We ran DFT-LDA on AgGaP2Se5S in P1 and found that its calculated band gap is 0.5 eV.

When PtCuGa4 in P4/mmm is calculated with r2SCAN meta-GGA, the lattice constant a is 4.148 Å, the lattice constant c is 5.810 Å, the density is 8.929 g/cm³ and the mean distance to the nearest neighbour is 2.510 Å.

When MgCdZn2S4 in I-42m (+1.5% axial strain in the [110] direction) is calculated with r2SCAN meta-GGA (remark: without LO-TO splitting), the highest zone-center phonon frequency is 368 cm-1.

We ran r2SCAN meta-GGA on Y2AlInO6 in P21/c (remark: without LO-TO splitting) and found that its highest zone-center phonon frequency is 667 cm-1.

When delafossite ScCuO2 in R-3m is calculated with PET-OMat-S (machine-learned potential) (remark: without LO-TO splitting), the highest zone-center phonon frequency is 670 cm-1.

When Al4SbPBi2 in I-4 is calculated with r2SCAN meta-GGA, the mean electron effective mass is 0.13 m_e.

When Sr2CaB2O6 in C2/m is calculated with HSE06 hybrid DFT, the calculated band gap is 5.6 eV.

We ran MACE-MPA-0 (machine-learned potential) on InAl3P2Sb2 in C2 (remark: without LO-TO splitting) and found that its highest zone-center phonon frequency is 391 cm-1.

We ran r2SCAN meta-GGA on SiGeO4 in Pnc2 and found that its density is 5.441 g/cm³, its mean distance to the nearest neighbour is 1.779 Å, its lattice constant a is 4.632 Å, its lattice constant b is 4.193 Å, its lattice constant c is 5.176 Å and its mean distance from Ge to its 6 nearest neighbours is 1.877 Å.

When CaSnSe2 in R-3m is calculated with GGA-PBEsol, the mean electron effective mass is 0.19 m_e.

We ran PET-OMAD-S (machine-learned potential) on Nb2MoPt in Fm-3m and found that its elastic constant C11 is 207.6 GPa, its elastic constant C12 is 228.0 GPa and its elastic constant C44 is 73.87 GPa.

We ran GFN1-xTB (tight binding) on Pt7Zn in Fm-3m and found that its shear modulus (Hill average) is 16.06 GPa, its Young's modulus (Hill average) is 46.74 GPa, its elastic constant C11 is 213.2 GPa, its elastic constant C12 is 157.3 GPa, its elastic constant C44 is 10.88 GPa and its Poisson's ratio (Hill average) is 0.456.

We ran GGA-PBEsol on HfTiN2O in I4mm (remark: without LO-TO splitting) and found that its highest zone-center phonon frequency is 811 cm-1.

When CSe in Pnma (at 1.5 GPa) is calculated with DD-r2SCANH, the calculated band gap is 3.3 eV.

We ran r2SCAN meta-GGA on CsKS in P4/nmm and found that its formation energy is -1.3 eV/atom.

When Ag2HgSiSSe3 in Cm is calculated with PET-MAD-S 1.6 (machine-learned potential), the formation energy is -0.3 eV/atom.

We ran GGA-PBEsol on Ag2HgSiSTe3 in Cm and found that its lowest optical phonon at the zone centre (negative if imaginary) is 23.16 cm⁻¹.

We ran HSE06 hybrid DFT on CaZn4Se4Te in Imm2 (under +1.5% shear between [100] and [010]) and found that its calculated band gap is 2.0 eV.

We ran r2SCAN meta-GGA on Ga2AlB2Sb5 in R3m and found that its density is 5.386 g/cm³, its mean distance to the nearest neighbour is 2.446 Å, its lattice constant a is 4.096 Å, its lattice constant c is 50.73 Å and its mean distance from the Sb site to its first shell of neighbours is 2.513 Å.

We ran HSE06 hybrid DFT on LaPt3Cu2 in P6/mmm (in the unit cell of LaNi3Cu2) and found that its density of states within about 0.2 eV of the Fermi level is 0.365 states/eV per atom.

We ran r2SCAN+D3(BJ) on 2H-niobium diselenide in P63/mmc (+4.5% (0001) biaxial strain, out-of-plane dimension fixed) and found that its density of states within about 0.2 eV of the Fermi level is 1.076 states/eV per atom, its energy relative to the unstrained cell is 52.90 meV/atom and its mean in-plane stress, positive in tension is 7.584 GPa.

We ran DFT-LDA on Y4AsSbBi2 in P2/m (in the unit cell of Sc4AsSbBi2) and found that its density of states within about 0.2 eV of the Fermi level is 0.158 states/eV per atom.

When GaAl2As2Sb in P3m1 is calculated with r2SCAN+rVV10, the volume is 25 Å³/atom.

We ran HSE06 hybrid DFT on HfRh2Fe in P4/mmm (remark: not the ground state) and found that its net magnetic moment is 0.9 μB/atom.

We ran r2SCAN meta-GGA on rhombohedral Ir3Te8 (remark: doubtful: two programs disagree under PBEsol) and found that its formation energy is -0.3 eV/atom.

When Cd2SnSiAsSb3 in P1 is calculated with HSE06 hybrid DFT, the mean electron effective mass is 0.04 m_e.

In the lab, unstrained TaCo2Al (L2_1, Fm-3m) shows a saturation moment per atom of 0.375 μB. We ran WC on L21 TaCo2Al (-2.25% axial strain in the [110] direction) and found that its net magnetic moment is 0.5 μB/atom.

When CClN (Pmmn) at ambient pressure is measured, the volume is 21.63 Å³/atom (diffraction). When CClN in Pmmn (at 1.5 GPa) is calculated with HSE06+D3, the volume is 18 Å³/atom.

When Al2SbAs in P4/mmm (+2.4% axial strain in the [110] direction) is calculated with TM, the calculated band gap is 0.0 eV.

When Cu2GaBS4 in I-42m is calculated with HSE06 hybrid DFT, the calculated smallest direct gap is 1.894 eV.

When Cd2Si2PSbAs2 in C2 is calculated with GLLB-SC, the calculated band gap is 1.2 eV.

When MgHgZn2Se4 in R3m is calculated with GGA-PBEsol, the elastic constant C13 is 37.00 GPa, the elastic constant C33 is 98.23 GPa, the elastic constant C44 is 15.76 GPa, the Poisson's ratio (Hill average) is 0.345, the longitudinal speed of sound in a polycrystal is 3.791 km/s and the transverse speed of sound in a polycrystal is 1.845 km/s.